Task: estimate the PBEsol against the same structure result for orthorhombic FePO$_{4}$ (space group C222, no. 21) (compare: structure).
Answer: ΔE (PBEsol) with respect to the trial's reported lower-lying structure 18 meV/atom

Q: What does r²SCAN give for Na12BaSr4 (space group P-6m2)?
A: The heat of formation is 0.02 eV atom⁻¹.

Q: What does r2SCANh give for LiCo2O4 (space group P2/m)?
A: The volume per atom is 9.2 Å³ per atom.

Task: estimate the r2SCAN+rVV10 result for rutile GeO2 (space group P42/mnm).
Answer: density ρ 6.26 g/cm3, signed distance to the hull of all other phases (positive above) -525 meV/atom and cohesive energy 5.16 eV atom⁻¹
Measurements on it find a density of 6.286 g/cm³ (rutile, 293 K, X-ray) and a cohesive energy of 340.9 kcal/mol, or 4.928 eV per atom (rutile).

Q: What does PBE give for cubic RbBF$_{4}$ (space group F-43m, no. 216)?
A: The heat of formation is -2.97 eV atom⁻¹.
In the lab, RbBF4 (Pnma) shows a formation enthalpy of -1880 kJ/mol (298.15 K, National Bureau of Standards critical evaluation of thermochemical measurements).

Q: What does r2SCAN+rVV10 give for trigonal HgB$_{2}$O$_{3}$F$_{2}$ (space group P31m, no. 157)?
A: The density ρ is 6.83 g/cm3, the signed distance to the hull of all other phases (positive above) is 6 meV/atom and the cohesive energy is 5.20 eV atom⁻¹.

Task: estimate the r2SCAN+U result for monoclinic NiMnO(PO$_{4}$) (space group C2/c, no. 15).
Answer: volume per atom 10.9 Å³ per atom

Q: What does r²SCAN give for monoclinic bismuth technetium oxide Bi$_{2}$TcO$_{5}$ (space group C2/c, no. 15)?
A: The largest local moment is 1.65 μ_B, the net magnetization is 0.00 T and the energy of the lowest non-ferromagnetic order relative to the ferromagnetic state is -63 meV per magnetic atom.

Task: estimate the r2SCANh result for K2CdGeO4 (space group I-4).
Answer: volume per atom 16.5 Å³ per atom

Q: What does r²SCAN give for orthorhombic titanium molybdenum boride TiMoB$_{8}$ (space group Pmmm, no. 47)?
A: The bulk modulus K is 256 GPa.

Q: What does PBE give for tetragonal intermetallic NiPd$_{2}$ (space group I4/mcm, no. 140)?
A: The volume per atom is 14.3 Å³ per atom.

Q: What does r²SCAN give for trigonal ordered Cs$_{0.5}$K$_{1.5}$Se (space group P-3m1, no. 164)?
A: The magnetic moment is 0.00 μB/atom.

Q: What does HSE06, on r2SCAN's cells give for hexagonal thallium scandium sulfide TlScS$_{2}$ (space group P6$_{3}$/mmc, no. 194)?
A: The strain-induced shift in HSE06 E$_{g}$ at 1% in-plane tension is 40 meV.

Q: What does r2SCAN+rVV10 give for rhombohedral Hg$_{3}$AsS$_{4}$Cl (space group R3m, no. 160)?
A: The density ρ is 5.90 g/cm3, the signed distance to the hull of all other phases (positive above) is 52 meV/atom and the cohesive energy is 2.40 eV atom⁻¹.

Q: What does r2SCAN+rVV10 give for trigonal cesium lithium gallium fluoride Cs$_{2}$LiGaF$_{6}$ (space group P-3m1, no. 164)?
A: The density ρ is 4.62 g/cm3, the signed distance to the hull of all other phases (positive above) is -23 meV/atom and the cohesive energy is 4.28 eV atom⁻¹.

Q: What does HSE06 give for trigonal Se (space group P-3m1, no. 164)?
A: The calculated energy gap is 0.54 eV.
Experimentally, Se (gray, helical chains, P3121) has a band gap of 1.84 eV.

Task: estimate the r²SCAN result for monoclinic silver nickel oxide Ag$_{2}$NiO$_{2}$ (space group C2/m, no. 12).
Answer: density ρ 8.52 g/cm3, signed distance to the hull of all other phases (positive above) 34 meV/atom, cohesive energy 3.82 eV atom⁻¹ and density of states at the Fermi level 0.32 per eV per atom

Q: What does r2SCAN+rVV10 give for Cs4Cr6S7 (space group Pm)?
A: The largest local moment is 3.06 μ_B and the net magnetization is 0.00 T.

Q: What does HSE06 with 35% exact exchange give for post-perovskite NaNiF$_{3}$ (share: 35)?
A: The HSE06 bandgap (35% HF exchange) is 7.86 eV.

Task: estimate the r2SCAN+U+rVV10 result for triclinic NiVO(OH)$_{4}$·H$_{2}$O (space group P1, no. 1).
Answer: density ρ 3.47 g/cm3

Q: What does r²SCAN give for orthorhombic manganese iron phosphide MnFeP$_{2}$ (space group Pmc2$_{1}$, no. 26)?
A: The largest local moment is 2.03 μ_B, the net magnetization is 0.00 T, the Fermi-level spin polarization magnitude is 0.0 % and the energy of the lowest non-ferromagnetic order relative to the ferromagnetic state is -63 meV per magnetic atom.

Q: What does r2SCAN+rVV10 give for hexagonal AcCl$_{2}$F (space group P6$_{3}$/mmc, no. 194)?
A: The lowest optical phonon frequency at Γ is 28 1/cm and the highest Γ-point phonon frequency including LO–TO splitting is 372 1/cm.

Q: What does r2SCAN+rVV10 give for rhombohedral thallium titanium sulfide TlTiS$_{2}$ (space group R3m, no. 160)?
A: The heat of formation is -1.22 eV atom⁻¹.

Q: What does optB86b-vdW give for orthorhombic cesium potassium platinum telluride CsKPtTe$_{2}$ (space group Cmcm, no. 63)?
A: The volume per atom is 36.2 Å³ per atom.